Simulation summary

formula & space group & case & functional & remark & result & lab value \\
\hline
tetragonal ZnIn6SnN8 & P-42m & - & DFT-HSE06 & - & computed band gap 0.47 eV & - \\
orthorhombic ZnCdSe2 & Cmmm & - & LAK & - & average volume per atom 28.3 Å3/atom & - \\
triclinic TaW5 & P-1 & - & DFT-PBEsol & - & average volume per atom 16.0 Å3/atom & - \\
ZrTi2Se6 & P-3m1 & - & rVV10 & - & average volume per atom 23.6 Å3/atom & - \\
trigonal KAgTiF6 & P312 & - & BEEF-vdW & - & formation enthalpy -2.93 eV atom⁻¹ & - \\
tetragonal ZrMn2 & I4/mmm & on the lattice of VMn2 & DFT-r2SCAN & without LO-TO splitting & ω_max(Γ) 346 1/cm & - \\
tetragonal Hf2ZrRh & P4/mmm & - & DFT-PBEsol & - & average volume per atom 19.2 Å3/atom & - \\
orthorhombic Nb2Co3Ni3 & C222 & - & DFT-r2SCAN & - & computed band gap 0.00 eV & - \\
cubic TaIrSi & F-43m & -4.5% uniaxial strain along [111] & DFT-PBEsol & - & average volume per atom 16.8 Å3/atom & unstrained TaIrSi (Pnma): volume = 14.64 Å³/atom (diffraction) \\
Mn5Si & R32 & - & SevenNet-0 (machine-learned potential) & - & min. optical phonon freq. at Γ (imag. as negative) -95.55 1/cm & - \\
rhombohedral BaSrAsI & R3m & - & HISS & - & bulk modulus B_0 27 GPa & - \\
zinc blende magnesium selenide & - & -1.2% biaxial strain in the (001) plane & HSE06+BSE & - & BSE refractive index at 589 nm 2.433 & unstrained MgSe (rock salt, Fm-3m): refractive index = 2.44 (at 589 nm) \\
ScTaP2 & R-3m & - & optB88-vdW & without LO-TO splitting & ω_max(Γ) 371 1/cm & - \\
orthorhombic MgZn2S2Te & Imm2 & - & DFT-PBEsol & - & average volume per atom 23.2 Å3/atom & - \\
trigonal TiSnPtS6 & P3m1 & on the lattice of HfSnPtS6 & r2SCAN+D3(BJ) & - & average nearest-neighbour interatomic distance 2.475 Å; ⟨d_NN⟩ (Ti site, 6-fold coordination) 2.468 Å & - \\
rhombohedral WZrTe4 & R3m & - & DFT (LDA) & doubtful: it includes the strain energy of another functional's geometry & formation enthalpy -0.34 eV atom⁻¹ & - \\
triclinic Sr2TlInBrCl5 & P1 & - & evGW0@r2SCAN & - & computed band gap 6.01 eV & - \\
tetragonal Sn4S5 & I4/m & - & DFT-PBEsol & - & elastic stiffness constant C33 110.1 GPa; elastic stiffness constant C44 14.43 GPa; Voigt-Reuss-Hill Poisson ratio ν_VRH 0.323; longitudinal wave speed c_L in a polycrystal 4.073 km/s; transverse acoustic velocity v_T in polycrystalline form 2.083 km/s; Debye temperature from elastic constants 241.4 K & - \\
vacancy-ordered double perovskite rubidium hexachlorostannate & - & - & DFT-r2SCAN & - & static dielectric constant ε_0 6.4 & - \\
tetragonal TaNbMo2 & P4/mmm & - & DFT-PBEsol & - & ρ_0λ averaged over transport directions 6.594 10⁻¹⁶ Ω m²; basal-plane ρλ 6.552 10⁻¹⁶ Ω m²; (ρλ)_c 6.678 10⁻¹⁶ Ω m²; Voigt-Reuss-Hill Poisson ratio ν_VRH 0.336; longitudinal wave speed c_L in a polycrystal 5.496 km/s; transverse acoustic velocity v_T in polycrystalline form 2.734 km/s & - \\
MgTi5 & P-6m2 & - & DFT-r2SCAN & - & lattice parameter along the a axis 2.955 Å; cell parameter along the c axis 14.29 Å; volumetric mass density 4.051 g/cm3; average nearest-neighbour interatomic distance 2.841 Å & - \\
HfPtSi & F-43m & at 7.5 GPa & DFT-PBEsol & - & computed smallest valence-to-conduction band gap at the same k-point 2.172 eV & - \\
rhombohedral LaBiAl2O6 & R3 & +1% biaxial strain in the (0001) plane & CAM-B3LYP+SOC & - & computed smallest valence-to-conduction band gap at the same k-point 6.929 eV & - \\
hexagonal TiSi2C3 & P6_3mc & - & DFT-HSE06 & - & computed smallest valence-to-conduction band gap at the same k-point 2.331 eV & - \\
cubic MgYNiCu & F-43m & - & DFT (LDA) & - & formation enthalpy -0.22 eV atom⁻¹ & - \\
tetragonal Pb4Bi2O & I4/mmm & on the lattice of Ca4Bi2O & MACE-MPA-0 (machine-learned potential) & without LO-TO splitting & ω_max(Γ) 217 1/cm & - \\
cubic CaPdF6 & Fm-3m & +3% biaxial strain in the (111) plane, other dimensions held & DFT-PBEsol & - & E(ε) − E(0) 11.28 meV/atom; average in-plane stress (σ_xx + σ_yy)/2 (tensile > 0) 3.175 GPa & - \\
Ni2Cu2Al & I4/mmm & +2% biaxial strain in the (001) plane, other dimensions held & DFT-r2SCAN & - & computed band gap 0.00 eV & - \\
orthorhombic PtNi3Al4 & Cmmm & - & DFT-r2SCAN & - & lattice parameter along the a axis 5.875 Å; b 11.62 Å; cell parameter along the c axis 2.909 Å; volumetric mass density 8.008 g/cm3; average nearest-neighbour interatomic distance 2.503 Å & - \\
hexagonal Lu3ScB8 & P6/mmm & -1% biaxial strain in the (11-20) plane & vdW-DF-cx & - & DOS near E_F (about ±0.4 eV) 0.288 states/eV per atom & - \\
stannite-type Cu2HgGeS4 & - & - & PET-OMAD-S (machine-learned potential) & - & Tr(κ_L)/3 at 300 K 1.662 W/m-K; κ_L perpendicular to c at 300 K 1.846 W/m-K; lattice contribution to the c-axis thermal conductivity at 300 K 1.293 W/m-K; average κ_L at 300 K (isotopically pure) 1.674 W/m-K & - \\
tetragonal Ba2SrMg & P4/mmm & - & DFT-PBEsol & - & DOS near E_F (about ±0.2 eV) 1.259 states/eV per atom; average electron speed at the Fermi level 2.429 10⁵ m/s; Voigt–Reuss–Hill shear modulus 8.17 GPa; VRH-averaged elastic modulus E 20.24 GPa; elastic stiffness constant C11 23.32 GPa; elastic stiffness constant C12 6.01 GPa & - \\